According to CHGNet 0.3.0 (machine-learned potential), NbO8V3 [Cmmm, #65] has an average volume per atom of 10.9 Å^3/atom.

According to DFT-PBEsol, LiSbTe2 [Pmma, #51] has an average volume per atom of 27.4 Å^3/atom.

According to DFT-PBE, Al2LaO6Y [Imm2, #44] (under biaxial strain of +1.5% in the (001) plane) has an average volume per atom of 11.0 Å^3/atom.

In the lab, unstrained Se (P3121) shows a volume of 26.10 Å³/atom (diffraction). According to PBE+D3(BJ), Se [P3_121, #152] (under biaxial strain of -1.5% in the (0001) plane) has an average volume per atom of 24.0 Å^3/atom.

At the SevenNet-l3i5 (machine-learned potential) level, CuZnSe2 [Pmc21] shows an average volume per atom of 22.1 Å^3/atom.

At the PET-OMat-S (machine-learned potential) level, La2Ge [P63/mmc] shows an average volume per atom of 28.4 Å^3/atom.

Measurements on unstrained InP (F-43m) find a volume of 25.41 Å³/atom (diffraction). At the DFT-PBE level, zinc-blende InP [F-43m] (-1% uniaxial strain along [110]) shows an average volume per atom of 26.7 Å^3/atom.

Measurements on unstrained AsCuS (Pnma) find a volume of 19.37 Å³/atom (diffraction). At the MACE-MPA-0 (machine-learned potential) level, lautite (AsCuS) (under biaxial strain of +0.75% in the (001) plane) shows an average volume per atom of 20.2 Å^3/atom.

According to DFT-PBE, Si2GeSb4 [P21/m] has an average volume per atom of 33.0 Å^3/atom.

At the Stillinger-Weber (force field) level, SSe2TeZn4 [Ama2, #40] shows an average volume per atom of 23.5 Å^3/atom.

When AgMg (Pm-3m) is measured, the volume is 17.64 Å³/atom (diffraction). According to DFT-PBEsol, B2 AgMg has an average volume per atom of 17.7 Å^3/atom.

According to PET-MAD-S 1.6 (machine-learned potential), Rb3Ca2Cl7 [I4/mmm] (-2% biaxial strain in the (110) plane) has an average volume per atom of 31.6 Å^3/atom.

According to MACE-MPA-0 (machine-learned potential), AlGaIn6S8 [Amm2, #38] (under biaxial strain of -2.4% in the (010) plane) has an average volume per atom of 26.4 Å^3/atom.

According to DFT-PBE, CsLiO4W [F-43m, #216] has an average volume per atom of 22.3 Å^3/atom.

According to DFT-PBEsol, Co3Cu3Sn2 [Amm2, #38] (under biaxial strain of -3% in the (001) plane) has an average volume per atom of 12.6 Å^3/atom.

According to DFT-r2SCAN, KLaO6Ti2 [Amm2, #38] (under biaxial strain of +1% in the (001) plane) has an average volume per atom of 12.1 Å^3/atom.